Computed values

Calculations on polar Pca2₁ HfO2 containing La on 6.25% of cation sites together with compensating O-site vacancies on 1.56% of O sites ((111) film at +2% biaxial strain, one quasi-random Hf30La2O63 cell) with r2SCAN (remark: not checked against measurements) yield an a-axis lattice constant of 5.328 Å, a unit-cell parameter b of 5.102 Å and a c of 5.137 Å.
Calculations on layered hexagonal (held flat) GaN with Er on 41.7% of the cation sites (stress-free, one quasi-random Ga28Er20N48 cell) with LDA (remark: not checked against measurements) yield an a-axis lattice constant of 3.574 Å and a c of 4.676 Å.
With HSE06, we obtain for Ca-doped polar orthorhombic (Pca2_1) ZrO2 with Ca on 3.12% of cation sites, compensating vacancies on 1.56% and uncompensated vacancies on 1.56% of the O sites (stress-free, one quasi-random Zr31CaO62 cell) (remark: not checked against measurements) an a-axis lattice constant of 5.265 Å, a unit-cell parameter b of 5.059 Å and a c of 5.097 Å.
With r2SCAN, we obtain for stage-1 LiC6 a cell parameter a of 4.3052 Å and a lattice constant c of 3.6817 Å. As measured, LiC6 (P6/mmm) has a = 4.305, c = 3.706 Å (first-stage graphite intercalation compound).
With r2SCAN, we obtain for wurtzite Al0.75Sc0.25N with La on 8.33% of the cation sites ((0001) film at 0% biaxial strain, one quasi-random Al32Sc12La4N48 cell) (remark: not checked against measurements) an a-axis lattice constant of 3.296 Å and a c of 5.106 Å.
Calculations on wurtzite-type Al0.83Sc0.17N with gallium substituted on 50% of the cation sites (stress-free, one quasi-random Ga24Al16Sc8N48 cell) with r2SCAN yield an a-axis lattice constant of 3.215 Å and a c of 5.141 Å.
With LDA, we obtain for perovskite SrTiO3 with 1 Nb for Ti and 1 N for O in 4 formula units (lowest arrangement found, stress-free, space group P4, pseudocubic axes a ≤ b ≤ c) (remark: not checked against measurements) an a-axis lattice constant of 3.853 Å, a b lattice parameter of 3.853 Å, a lattice constant c of 3.964 Å, a cell volume divided by the number of formula units of 58.85 Å³ and a ⟨B–X–B⟩ angle (B = octahedral cation, X = bridging anion) of 168.6 °.
With RPBE, we obtain for hexagonal Sr-Pt-Al compound SrPt3Al2 (space group P6/mmm, #191) (remark: the lattice has imaginary phonons at 295 K in one or more functionals) a cell parameter a of 5.7738 Å and a lattice constant c of 3.9594 Å. In the lab, it shows a = 5.663, c = 3.894 Å (293 K, diffraction).
Calculations on wurtzite Al0.83Sc0.17N with Lu on 12.5% of the cation sites (stress-free, one quasi-random Al34Sc8Lu6N48 cell) with r2SCAN+rVV10 (remark: not checked against measurements) yield an a-axis lattice constant of 3.264 Å and a c of 5.027 Å.
Calculations on indium-doped GaN, hexagonal BN-like polymorph with planarity enforced, 33.3% cation-site doping (stress-free, one quasi-random Ga32In16N48 cell) with LDA (remark: not checked against measurements) yield an a-axis lattice constant of 3.411 Å and a c of 4.794 Å.
Calculations on cubic La-Ga compound La3Ga (space group Pm-3m, #221) with PBEsol (remark: the lattice has imaginary phonons at 295 K in one or more functionals) yield a cell parameter a of 4.837 Å.
With r2SCAN, we obtain for wz-GaN:Ca,Ta with 4.17% Ca and 2.08% Ta as percentages of all cation sites (stress-free, one quasi-random Ga45Ca2TaN48 cell) (remark: not checked against measurements) an a-axis lattice constant of 3.215 Å and a c of 5.214 Å.
Calculations on rock salt Ga0.75Sc0.25N with Al on 16.7% of the cation sites (stress-free, one quasi-random Ga28Sc12Al8N48 cell) with r2SCAN yield an a-axis lattice constant of 4.272 Å.
With PBEsol, we obtain for wurtzite-type ZnO with magnesium substituted on 66.7% of the cation sites (stress-free, one quasi-random Mg32Zn16O48 cell) (remark: not checked against measurements) an a-axis lattice constant of 3.267 Å and a c of 5.124 Å.
Calculations on anatase-type TiO2 with Sn occupying 1 of the Ti sites in 8 formula units ((001) film at +2% biaxial strain, space group P2, the ideal anatase cell's axes a ≤ b) with PBEsol (remark: not checked against measurements) yield an a-axis lattice constant of 3.863 Å, a b lattice parameter of 3.863 Å, a lattice constant c of 9.491 Å, a cell volume divided by the number of formula units of 35.40 Å³ and a max. cell-angle deviation from 90° of 0.1 °.
Calculations on wurtzite Al0.75Sc0.25N with Mg on 2.08% of the cation sites and Hf on 2.08% of the cation sites (stress-free, one quasi-random Al34Sc12HfMgN48 cell) with r2SCAN (remark: not checked against measurements) yield an a-axis lattice constant of 3.238 Å and a c of 5.023 Å.
With PBEsol, we obtain for tetragonal Nb-Ir compound NbIr (space group P4/mmm, #123) (remark: the lattice has imaginary phonons at 295 K in one or more functionals) a cell parameter a of 2.8408 Å and a lattice constant c of 3.8559 Å. Experiment gives NbIr (P4/mmm) a = 2.848, c = 3.863 Å (diffraction).
Calculations on Ba-doped SrTiO3 perovskite (1 Ba replacing Sr per 4 f.u.) ((110) film clamped to the lattice of SrRuO3, space group Pm, pseudocubic axes a ≤ b) with PBEsol (remark: not checked against measurements; functionals give different space groups; for one orientation of the dopants) yield an a-axis lattice constant of 3.917 Å, a b lattice parameter of 3.917 Å, a lattice constant c of 3.900 Å, a cell volume divided by the number of formula units of 59.83 Å³, a ⟨B–X–B⟩ angle (B = octahedral cation, X = bridging anion) of 174.9 ° and a max. cell-angle deviation from 90° of 0.5 °.
With PBEsol, we obtain for orthorhombic niobium boride Nb2B3 (space group Cmcm, #63) a cell parameter a of 3.2821 Å, a b-axis lattice constant of 19.4154 Å and a lattice constant c of 3.1163 Å.
Calculations on sphalerite-type AlN with Ca and Ti occupying 16.7% and 16.7% of the cation sublattice, respectively (stress-free, one quasi-random Al32Ca8Ti8N48 cell) with PBEsol (remark: not checked against measurements) yield an a-axis lattice constant of 4.543 Å.
With PBEsol, we obtain for anatase TiO2 with 2 Bi for Ti and 1 O vacancy in 16 formula units (lowest arrangement found, stress-free, space group P-1, the ideal anatase cell's axes a ≤ b) (remark: not checked against measurements; the anatase cell is partly reconstructed) an a-axis lattice constant of 3.744 Å, a b lattice parameter of 3.831 Å, a lattice constant c of 10.005 Å, a cell volume divided by the number of formula units of 35.85 Å³ and a max. cell-angle deviation from 90° of 2.3 °.
With LDA, we obtain for wurtzite-type Ga0.75Sc0.25N with boron substituted on 16.7% of the cation sites (stress-free, one quasi-random Ga28Sc12B8N48 cell) (remark: not checked against measurements) an a-axis lattice constant of 3.147 Å and a c of 4.991 Å.
With r2SCAN+rVV10, we obtain for La-substituted AlN in the zinc blende structure, with a La cation site fraction of 16.7% (stress-free, one quasi-random Al40La8N48 cell) (remark: not checked against measurements) an a-axis lattice constant of 4.556 Å.
With LDA, we obtain for polar orthorhombic HfO2 (space group 29) with a cation-site Sn fraction of 6.25% ((111) film at +2% biaxial strain, one quasi-random Hf30Sn2O64 cell) (remark: not checked against measurements) an a-axis lattice constant of 5.239 Å, a unit-cell parameter b of 5.015 Å and a c of 5.030 Å.
With PBEsol, we obtain for wurtzite Al0.67Sc0.33N with B on 8.33% of the cation sites ((0001) film at +3% biaxial strain, one quasi-random Al28Sc16B4N48 cell) (remark: not checked against measurements) an a-axis lattice constant of 3.350 Å and a c of 4.653 Å.
With LDA, we obtain for Al- and W-codoped o-ZrO2 (Pca2₁), Al at 6.25% and W at 3.12% of the cation sublattice (stress-free, one quasi-random Zr29Al2WO64 cell) (remark: not checked against measurements) an a-axis lattice constant of 5.210 Å, a unit-cell parameter b of 4.982 Å and a c of 5.010 Å.
With PBEsol, we obtain for wurtzite Al0.75Sc0.25N with B on 8.33% of the cation sites ((0001) film at +1% biaxial strain, one quasi-random Al32Sc12B4N48 cell) (remark: not checked against measurements) an a-axis lattice constant of 3.243 Å and a c of 4.894 Å.
With LDA, we obtain for TiO2 (anatase) with mixed substitutional and interstitial Sc doping (3 in place of Ti and 1 interstitial per 12 f.u.) (lowest arrangement found, stress-free, space group P1, the ideal anatase cell's axes a ≤ b) (remark: not checked against measurements) an a-axis lattice constant of 3.822 Å, a b lattice parameter of 3.909 Å, a lattice constant c of 9.493 Å, a cell volume divided by the number of formula units of 35.46 Å³ and a max. cell-angle deviation from 90° of 0.3 °.
Calculations on rock salt Al0.67Sc0.33N with Be on 12.5% of the cation sites and compensating vacancies on 4.17% of the N sites (stress-free, one quasi-random Al26Sc16Be6N46 cell) with LDA (remark: not checked against measurements) yield an a-axis lattice constant of 4.185 Å.
With RPBE, we obtain for Heusler Ni2ScAl a cell parameter a of 6.1165 Å. As measured, it has a = 5.99 Å (MnCu2Al type).
Calculations on dysprosium-doped GaN, hexagonal BN-like polymorph with planarity enforced, 25% cation-site doping (stress-free, one quasi-random Ga36Dy12N48 cell) with r2SCAN (remark: not checked against measurements) yield an a-axis lattice constant of 3.479 Å and a c of 4.829 Å.
Calculations on zinc blende AlN with Er on 50% of the cation sites (stress-free, one quasi-random Al24Er24N48 cell) with r2SCAN (remark: not checked against measurements) yield an a-axis lattice constant of 4.781 Å.